DFT results

CdZnSeTe (P3m1), -4.5% biaxial strain in the (0001) plane | DFT (r2SCAN) (remark: without LO-TO splitting) | highest zone-center phonon frequency 233 cm⁻¹
MgTi₂Cu₃ (P4/mmm, no. 123) | r2SCAN+D3(BJ) | density of states within about 0.2 eV of the Fermi level 0.578 states/eV per atom | spin polarisation near the Fermi level 1.08 % | largest spin moment on one atom 0.622 μB
CsIrS2 (P63/mmc) | rSCAN | volume 22 Å³ per atom
ScIn₃O₆ (R3, no. 146) | DFT (LDA) | mean electron effective mass 0.27 electron masses
BeOsGe (I4mm, no. 107) | DFT-PBEsol | shear modulus (Hill average) 169.8 GPa | Young's modulus (Hill average) 409.4 GPa | elastic constant C11 427.1 GPa | elastic constant C12 129.9 GPa | elastic constant C13 125.5 GPa
NaOsF₆ (R3̄, no. 148) | DFT (r2SCAN) | formation energy -2.3 eV per atom
powellite (CaMoO₄), +1% biaxial strain parallel to (110) | r2SCANh | calculated band gap 4.8 eV [experiment: unstrained CaMoO4 (I41/a): band gap = 4.76 eV (single crystal, optical absorption edge)]
HfZr2VN4 (Pmmm) | hybrid DFT (HSE06) | calculated band gap 0.0 eV
IrPTe (P2₁3, no. 198) | PET-OMat-S (machine-learned potential) | bulk modulus 158 GPa
Ag₃TeSe₃Br (R3m, no. 160) | PET-OMat-S (machine-learned potential) | bulk modulus 30 GPa
Ca₂Pt₃Rh (R3̄m, no. 166) | mBEEF | calculated band gap 0.0 eV
CaAgSeBr (R3̄m, no. 166) | LDA (VWN) | mean electron effective mass 0.27 electron masses
NaLaIn₂I₆ (R3, no. 146) | DFT-PBEsol | bulk modulus 14 GPa
AuPO₄ (C2/c, no. 15) | DFT (r2SCAN) | shear modulus (Hill average) 18.61 GPa | Young's modulus (Hill average) 46.99 GPa | Poisson's ratio (Hill average) 0.263 | longitudinal speed of sound in a polycrystal 3.175 km/s | transverse speed of sound in a polycrystal 1.801 km/s
zinc blende CdTe, applied [001]–[110] shear of +2.25% | DFT (r2SCAN) | lowest optical phonon at the zone centre (negative if imaginary) 135.4 cm⁻¹
TaWVC₃ (R3, no. 146) | PET-OMAD-S (machine-learned potential) | lowest optical phonon at the zone centre (negative if imaginary) 191.5 cm⁻¹
Y₂ScCu₃ (P4/mmm, no. 123) | DFT-PBEsol | density of states within about 0.2 eV of the Fermi level 0.599 states/eV per atom | shear modulus (Hill average) 39.39 GPa | Young's modulus (Hill average) 102.1 GPa | elastic constant C11 130.4 GPa | elastic constant C12 56.90 GPa | elastic constant C13 61.85 GPa
LiTaOsSi (F-43m) | DFT-PBEsol | lowest optical phonon at the zone centre (negative if imaginary) 190.8 cm⁻¹ | mean electronic relative permittivity 20.76 | mean lattice thermal conductivity at 300 K 27.55 W/(m K) | mean lattice thermal conductivity at 300 K with a single isotope of each element 27.92 W/(m K) | long-wavelength refractive index (mean over directions) 4.556 | birefringence (extraordinary less ordinary index) 0.000
ZrNiAuAl (P6̄m2, no. 187) | SevenNet-0 (machine-learned potential) | lowest optical phonon at the zone centre (negative if imaginary) 62.24 cm⁻¹
TiAuIn (P63/mmc) | TM | density of states within about 0.2 eV of the Fermi level 0.926 states/eV per atom
Y₃LiAl₃Ge₂ (P6̄2m, no. 189) | hybrid DFT (HSE06) | volume 20 Å³ per atom
V2TiMoS8 (Pmm2) | rVV10 | volume 18 Å³ per atom
Ni₂B (C2/m, no. 12) | hybrid DFT (HSE06) | volume 9 Å³ per atom [experiment: Ni2B (I4/mcm): volume = 8.82 Å³/atom (diffraction)]
antifluorite Li₂O, under uniaxial strain of +4.5% in the [111] direction | DFT-PBEsol | mean electron effective mass 0.51 electron masses